First-principles data

Crystal; Symmetry; Method; Remark; Result; expt.
Ag8 Sc1 Zr1; No. 83; PET-OMat-S (machine-learned potential); -; formation energy -0.1 eV atom⁻¹; -
Cu2 S1 Se3 Si1 Sr1; No. 1; DFT (PBEsol); doubtful; ε_s 13; -
Ca2AlF8; C2/m; MVS; -; N(E) within ~0.4 eV of E_F 1.071 states/eV per atom; -
Rh1 Ta4 Zr1; No. 123; PET-OMat-S (machine-learned potential); -; min. optical phonon freq. at Γ (imag. as negative) 61.52 cm^-1; -
Bi4 Cd1 Ga4 Se1; No. 160; DFT (r2SCAN); -; cell volume per atom 31 Å3/atom; -
Au1 Cu1 Zr4; No. 65; vdW-DF3-opt2; -; N(E) within ~0.2 eV of E_F 0.655 states/eV per atom; -
Li3 O4 Sb1; No. 218; DFT (PBEsol); -; cell volume per atom 11 Å3/atom; Li3 O4 Sb1 (P2/c): volume = 9.49 Å³/atom (293 K, diffraction)
Al2 As1 Cu1 Se2; No. 119; PET-OMAD-S (machine-learned potential); -; "min. optical phonon freq. at Γ (imag. as negative) 62.01 cm^-1; lattice thermal conductivity (κ_xx + κ_yy + κ_zz)/3 at 300 K 9.071 W/(m K); κ_L perpendicular to c at 300 K 10.62 W/(m K); isotropic average of the lattice thermal conductivity tensor at 300 K in the absence of isotopic disorder 9.231 W/(m K)"; -
Cd4 S1 Se2 Te1; No. 121; hybrid DFT (HSE06); -; effective mass of electrons 0.12 m_0; -
In2 O1 Y6; No. 225; DFT (r2SCAN); -; "N(E) within ~0.2 eV of E_F 0.930 states/eV per atom; modulus of rigidity (Hill average) 34.37 GPa; Hill Young's modulus E_H 87.60 GPa; elastic modulus C11 100.0 GPa; elastic modulus C12 47.02 GPa; elastic modulus C44 40.89 GPa"; -
Ru3 W1; No. 25; DFT (r2SCAN); -; electron-phonon resistivity at 300 K 17 uOhm cm; -
O3 Re1; No. 123; DFT (PBEsol); -; "N(E) within ~0.4 eV of E_F 0.216 states/eV per atom; relative energy vs. the Pm3̄m polymorph -3.19 meV/atom"; -
Cs4 S1 Te1; No. 166; PBEsol0; -; calculated lowest direct bandgap 3.546 eV; -
Cs1 Li1 O2 Zn1; No. 156; DFT (r2SCAN); -; cell volume per atom 15 Å3/atom; -
ε-InSe; -; r²SCAN+D4; -; calculated bandgap energy 0.8 eV; band gap = 1.31 eV (4 K, near-band-edge photoluminescence peak)
Al6GaP3As4; R3m; hybrid DFT (HSE06); -; formation energy -0.6 eV atom⁻¹; -